DFT results

At the DFT-r2SCAN level, B₄MgW (P6/mmm) shows a K_0 of 222 GPa. At the r²SCAN+U+rVV10 level, Co2ClF3 (P2/m) (remark: the magnetic order is undecided) shows a largest local moment of 2.65 μ_B, a magnetic polarization J of 0.00 T and a ferromagnetic stabilization energy relative to the lowest competing magnetic order of -6 meV per magnetic atom. According to DFT-HSE06, Rb₃K₄Mg₈Ga₈(NO)F₄₈·H₂O (P1) has a computed band gap E_g of 3.27 eV. At the DFT-r2SCAN level, NiO₃Pd₂ (Pnma) shows an E_f of -0.76 eV/atom. According to r²SCAN+rVV10, MgSeSn (P3m1) has an average volume per atom of 29.0 A^3/atom. At the DFT-HSE06 level, Mg₆O₈Ru (Fm3̄m) shows a computed direct gap E_g^dir of 2.08 eV. At the DFT-r2SCAN level, the (121) surface plane of ErO₃Sc (Pnma) (remark: 4f levels left out) shows a VBM depth below vacuum of 6.29 eV. According to DFT-r2SCAN, Al₁₃Fe₉Ge₂ (C2/m) has an E_f of -0.18 eV/atom. According to r²SCAN+U, CuPdO2 (I4122) has a density of 7.22 g/cc and an energy relative to competing phases of -34 meV per atom. According to DFT-r2SCAN, the (130) surface plane of potassium dithioferrate (C2/c) has a surface energy per unit area of 0.22 J/m^2. At the DFT-r2SCAN level, Cu3ZnO4 (C222) shows a computed band gap E_g of 0.50 eV. According to DFT-r2SCAN, GeN₄Zn₂Zr (Pm) has an E_f of -0.69 eV/atom. At the SCAN level, BaGa₃Mn (Pm3̄m) shows an E_f of -0.37 eV/atom. At the DFT-r2SCAN level, LiMnSe₂ (Pbcn) shows an E_f of -0.99 eV/atom. According to DFT-r2SCAN, Ga2SiN3 (Pmc21) has an average volume per atom of 11.5 A^3/atom. At the r²SCAN+rVV10 level, CO₂Ti₄ (P3̄m1) shows an E_f of -2.00 eV/atom. At the DFT-r2SCAN level, GeN (R3̄) shows a density of 4.85 g/cc, an energy relative to competing phases of 153 meV per atom and a cohesive energy per atom of 4.32 eV/atom. According to DFT-r2SCAN, F₆HfPd (R3̄) has a modulus of elasticity in shear of 17 GPa and a Young's modulus of elasticity of 36 GPa. At the r²SCAN+rVV10 level, NbPd₃Te₃ (P2₁/m) shows an average volume per atom of 23.2 A^3/atom. At the DFT-r2SCAN level, Pd₃RhSe₄ (P2/m) shows a modulus of elasticity in shear of 22 GPa and a Young's modulus of elasticity of 60 GPa. According to DFT-r2SCAN, BaMnO₂ (Pna2₁) has a density of 5.30 g/cc, an energy relative to competing phases of 89 meV per atom and a cohesive energy per atom of 5.07 eV/atom. According to DFT-r2SCAN, CaS₄Zn₃ (Cmc2₁) (ISPIN = 1) has an average volume per atom of 20.7 A^3/atom. At the r²SCAN+rVV10 level, GeNi₂Te₅ (P3m1) shows an average volume per atom of 23.9 A^3/atom. At the DFT-r2SCAN level, B₃Mn₅ (I4/mcm) shows an average volume per atom of 9.1 A^3/atom. According to G₀W₀@r²SCAN (with r²SCAN's spin-orbit coupling added), Cd₄Hg₃I₂Te₆ (Cm) has a computed G0W0+SOC direct band gap of 1.71 eV and a computed G₀W₀+SOC gap difference E_g(direct) − E_g(fundamental) of 0.00 eV. According to DFT-r2SCAN, AuGeN (Pca2₁) has a computed band gap E_g of 0.00 eV. At the r²SCAN+rVV10 level, NiScAlS4 (Pnma) shows an E_f of -1.34 eV/atom. At the r²SCAN+rVV10 level, AsCrFMn (Pmmn) shows an average volume per atom of 16.1 A^3/atom. According to DFT-r2SCAN, CsCN (R3m) has a modulus of elasticity in shear of 7 GPa and a Young's modulus of elasticity of 18 GPa. At the r²SCAN+rVV10 level, sinoite (disilicon dinitride oxide) shows an average volume per atom of 11.8 A^3/atom. Experimentally, it has a volume of 11.70 Å³/atom (diffraction). According to DFT-r2SCAN, N₂SSe₂Y₄ (C2/m) has an E_f of -2.17 eV/atom. At the DFT-r2SCAN level, CO₄Ta (R3̄) shows a density of 4.74 g/cc, an energy relative to competing phases of 40 meV per atom and a cohesive energy per atom of 6.76 eV/atom.